DFT results

According to Boltzmann equation in r2SCAN+rVV10, Ga4Sb3As (P-43m) has a Wigner coherence term as a fraction of the total lattice thermal conductivity at 300 K (r2SCAN, Boltzmann transport) of 1.00 %, a ratio of maximum to minimum directional lattice thermal conductivity at 300 K from the Boltzmann transport equation with the r2SCAN functional of 1.00, a r2SCAN BTE phonon thermal conductivity κph in the direction of poorest heat conduction at 300 K of 25.83 W m⁻¹ K⁻¹, a mean relative spectral width of the phonon modes at 300 K from Boltzmann transport theory at the r²SCAN level of 0.50 % and a Tr(κL)/3 at 300 K from DFT (r2SCAN) and the Boltzmann transport equation of 25.83 W m⁻¹ K⁻¹. In the lab, GaAs0.25Sb0.75 (alloy, F-43m) shows a thermal conductivity of 0.058 W/(cm K), or 5.8 W/(m K) (ceramic, 300 K, total, hot pressed).
According to Boltzmann equation in r2SCAN, AgZn3InS5 (P1) has a Wigner coherence term as a fraction of the total lattice thermal conductivity at 300 K (r2SCAN, Boltzmann transport) of 3.92 %, a r2SCAN anisotropy ratio (max/min) of the lattice thermal conductivity κL at 300 K of 1.19, a r2SCAN phonon thermal conductivity κph in the direction of poorest heat conduction at 300 K of 3.62 W m⁻¹ K⁻¹, a mean relative phonon linewidth at 300 K (r2SCAN) of 1.8 % and a Tr(κL)/3 at 300 K from DFT (r2SCAN) and the Boltzmann transport equation of 3.89 W m⁻¹ K⁻¹.
According to Boltzmann equation in r2SCAN, Hg2GeSiP4 (I-4) has a Wigner coherence term as a fraction of the total lattice thermal conductivity at 300 K (r2SCAN, Boltzmann transport) of 2.00 %, a ratio of maximum to minimum directional lattice thermal conductivity at 300 K from the Boltzmann transport equation with the r2SCAN functional of 1.13, a r2SCAN BTE phonon thermal conductivity κph in the direction of poorest heat conduction at 300 K of 2.39 W m⁻¹ K⁻¹, a mean relative spectral width of the phonon modes at 300 K from Boltzmann transport theory at the r²SCAN level of 1.20 % and a r²SCAN-calculated mean κph at 300 K of 2.6 W m⁻¹ K⁻¹.
At the Boltzmann equation in r2SCAN level, Zn2Ge2AsP3 (C2) shows a Wigner coherence term as a fraction of the total lattice thermal conductivity at 300 K (r2SCAN, Boltzmann transport) of 0.32 %, a ratio of maximum to minimum directional lattice thermal conductivity at 300 K from the Boltzmann transport equation with the r2SCAN functional of 1.14, a r2SCAN BTE phonon thermal conductivity κph in the direction of poorest heat conduction at 300 K of 26.57 W m⁻¹ K⁻¹, a mean relative spectral width of the phonon modes at 300 K from Boltzmann transport theory at the r²SCAN level of 0.71 % and a r²SCAN-calculated mean κph at 300 K of 28.0 W m⁻¹ K⁻¹.
At the Boltzmann equation in r2SCAN+rVV10 level, BaCaZnP2 (Cmc2_1) shows a Wigner coherence term as a fraction of the total lattice thermal conductivity at 300 K (r2SCAN, Boltzmann transport) of 4.39 %, a ratio of maximum to minimum directional lattice thermal conductivity at 300 K from the Boltzmann transport equation with the r2SCAN functional of 1.76, a r2SCAN BTE phonon thermal conductivity κph in the direction of poorest heat conduction at 300 K of 2.20 W m⁻¹ K⁻¹, a mean relative spectral width of the phonon modes at 300 K from Boltzmann transport theory at the r²SCAN level of 2.08 %, a Tr(κL)/3 at 300 K from DFT (r2SCAN) and the Boltzmann transport equation of 2.88 W m⁻¹ K⁻¹ and an orientationally averaged lattice contribution to the thermal conductivity for a crystallite size of 50 nm at 300 K (vdW-corrected r2SCAN) of 1.6 W m⁻¹ K⁻¹.
At the Boltzmann equation in r2SCAN level, MgZnS2 (P-4m2) shows a Wigner coherence term as a fraction of the total lattice thermal conductivity at 300 K (r2SCAN, Boltzmann transport) of 0.51 %, a ratio of maximum to minimum directional lattice thermal conductivity at 300 K from the Boltzmann transport equation with the r2SCAN functional of 1.26, a r2SCAN phonon thermal conductivity κph in the direction of poorest heat conduction at 300 K of 15.1 W m⁻¹ K⁻¹, a mean relative spectral width of the phonon modes at 300 K from Boltzmann transport theory at the r²SCAN level of 0.96 % and a Tr(κL)/3 at 300 K from DFT (r2SCAN) and the Boltzmann transport equation of 17.67 W m⁻¹ K⁻¹.
According to Boltzmann equation in r2SCAN, HfSiO4 (I41/amd) has a Wigner coherence term as a fraction of the total lattice thermal conductivity at 300 K (r2SCAN, Boltzmann transport) of 1.60 %, a ratio of maximum to minimum directional lattice thermal conductivity at 300 K from the Boltzmann transport equation with the r2SCAN functional of 1.15, a r2SCAN BTE phonon thermal conductivity κph in the direction of poorest heat conduction at 300 K of 19.37 W m⁻¹ K⁻¹, a mean relative spectral width of the phonon modes at 300 K from Boltzmann transport theory at the r²SCAN level of 1.00 %, a Tr(κL)/3 at 300 K from DFT (r2SCAN) and the Boltzmann transport equation of 20.32 W m⁻¹ K⁻¹ and a direction-averaged κL (r2SCAN, 300 K, 20 nm grains) of 5.98 W m⁻¹ K⁻¹. In experiments on it, the thermal conductivity is 11 W/(m K) (polycrystal, 295 K).
According to Boltzmann equation in r2SCAN+rVV10, CaCdSeS (P3m1) has a Wigner coherence term as a fraction of the total lattice thermal conductivity at 300 K (r2SCAN, Boltzmann transport) of 2.98 %, a ratio of maximum to minimum directional lattice thermal conductivity at 300 K from the Boltzmann transport equation with the r2SCAN functional of 1.46, a r2SCAN BTE phonon thermal conductivity κph in the direction of poorest heat conduction at 300 K of 2.71 W m⁻¹ K⁻¹, a mean relative spectral width of the phonon modes at 300 K from Boltzmann transport theory at the r²SCAN level of 3.31 % and a Tr(κL)/3 at 300 K from DFT (r2SCAN) and the Boltzmann transport equation of 3.55 W m⁻¹ K⁻¹.